huntite-type LuAl3(BO3)4 was studied in r²SCAN, where its ΔHf equals -3.07 eV per atom.
LiYMgSb2 (P3m1) was studied in r²SCAN, where its ΔHf equals -0.95 eV per atom.
demicheleite-(Br) (bismuth sulfobromide) was studied in rev-vdW-DF2, where its ΔHf equals -0.59 eV per atom. In the lab, it shows a formation enthalpy of -168.2 kJ/mol (powder, 298 K, decomposition pressure measurements).
tetragonal Rb2SeCl4 (P4/mmm) was studied in r2SCAN+rVV10, where its ΔHf equals -1.51 eV per atom.